{"compound": "Sc4IrAg3", "space_group": "#123", "method": "r2SCAN meta-GGA", "interband contribution to ε2 at 0.5 eV": 43, "interband contribution to ε2 at 0.75 eV": 18, "interband contribution to ε2 at 1 eV": 12, "interband contribution to ε2 at 1.25 eV": 8.9, "interband contribution to ε2 at 1.5 eV": 8.0, "interband contribution to ε2 at 2 eV": 6.7}
{"compound": "CuCo2Se4", "space_group": "#12", "method": "r2SCAN meta-GGA", "Cu 3d orbital occupancy per atom": 9.6, "band center ε_3d − EF of occupied Cu states [eV]": -2.80, "Co 3d orbital occupancy per atom": 7.8, "band center ε_3d − EF of occupied Co states [eV]": -1.75, "Se 4p orbital occupancy per atom": 4.5, "band center ε_4p − EF of occupied Se states [eV]": -3.85}
{"compound": "RbLuSe2", "space_group": "#194", "method": "r²SCAN+rVV10", "calculated smallest direct gap [eV]": 3.14}
{"compound": "LaFeCoB2", "space_group": "#119", "method": "r2SCAN meta-GGA", "interband contribution to ε2 at 0.5 eV": 56, "interband contribution to ε2 at 0.75 eV": 30, "interband contribution to ε2 at 1 eV": 18, "interband contribution to ε2 at 1.25 eV": 16, "interband contribution to ε2 at 1.5 eV": 17, "interband contribution to ε2 at 2 eV": 16}
{"compound": "Sc2SnC MAX phase", "method": "r2SCAN meta-GGA", "N(EF) including spin-orbit coupling [per eV per atom]": 0.41}
{"compound": "C10H10N4O2", "space_group": "#2", "method": "r²SCAN+rVV10", "electron effective mass mn* (density of states) [m₀]": 10, "effective density of states for electrons at T = 300 K [cm⁻³]": 7.9e+20, "energy separation to the next conduction band [eV]": 0.00, "effective mass of holes [m₀]": 11, "effective hole mass for density of states calculations [m₀]": 11, "effective density of states for holes at T = 300 K [cm⁻³]": 8.7e+20}
{"compound": "Fe6GeB2", "space_group": "#71", "method": "r2SCAN meta-GGA", "density of states at the Fermi energy [per eV per atom]": 0.56}
{"compound": "LaNi2SnAs", "space_group": "P4/nmm", "method": "r2SCAN meta-GGA", "lightness in the CIE L*a*b* color space": 74, "CIE a*": 2, "CIELAB b*": 4, "chroma C*": 5}
{"compound": "Fr2PtPo2", "space_group": "Immm", "method": "r²SCAN shifted to the HSE06 gap with spin–orbit coupling", "n∞": 2.89, "high-frequency dielectric constant ε∞": 8.36, "index of refraction at 589 nm": 3.20, "long-wavelength Δn": 0.950, "birefringence (λ = 589 nm)": 1.274, "absorption threshold for vertical transitions at α = 1 μm⁻¹ [eV]": 1.41}
{"compound": "TlSr2NdCu2O7", "space_group": "Pmm2", "method": "r²SCAN shifted to the HSE06 gap", "n∞": 2.31, "high-frequency dielectric constant ε∞": 5.36, "index of refraction at 589 nm": 2.50, "long-wavelength Δn": 0.094, "birefringence (λ = 589 nm)": 0.201, "absorption threshold for vertical transitions at α = 1 μm⁻¹ [eV]": 3.00}
{"compound": "BaCrO4 (barium chromate)", "space_group": "#63", "method": "r2SCAN meta-GGA", "Cr quadrupolar coupling constant CQ (absolute value) [MHz]": 4.60, "position of the highest-frequency peak in the chromium NQR spectrum [MHz]": 2.30, "experimental value": "BaCrO4 (Pnma): quadrupole coupling 4.9 MHz (for Cr, for ⁵³Cr, at room temperature, by nuclear magnetic resonance, on a powder)"}
{"compound": "La3InO6", "space_group": "#36", "method": "r2SCAN meta-GGA", "indium electric field gradient (Vzz) [×10²¹ V/m²]": -9.78, "η of the EFG at In": 0.46, "In quadrupolar coupling constant CQ (absolute value) [MHz]": 183, "position of the highest-frequency peak in the indium NQR spectrum [MHz]": 29.9}
{"compound": "BaLa2TiN4", "space_group": "#63", "method": "r2SCAN meta-GGA", "rate of change of the band gap with pressure [meV/GPa]": -20.9, "calculated band gap volume deformation potential [eV]": 2.20, "calculated aV (lowest direct gap) [eV]": 2.13, "incompressibility K [GPa]": 105}
{"compound": "Ba3ZnRu2O9", "space_group": "#194", "method": "r2SCAN meta-GGA", "me* (∥ ab) [m₀]": 2.9, "electron m* (∥ c) [m₀]": 7.8}
{"compound": "C3H8MgN2O6", "space_group": "#19", "method": "r²SCAN+rVV10", "O 2p orbital occupancy per atom": 4.8, "centroid of the occupied O 2p PDOS (E_VBM = 0) [eV]": -2.68}
{"compound": "HgV2(P2O7)2", "space_group": "#2", "method": "r²SCAN+U", "mean atoms-in-molecules (AIM) basin volume for Hg [Å³]": 22.4, "mean atoms-in-molecules (AIM) basin volume for V [Å³]": 7.9, "mean atoms-in-molecules (AIM) basin volume for P [Å³]": 2.8, "mean atoms-in-molecules (AIM) basin volume for O [Å³]": 15.1}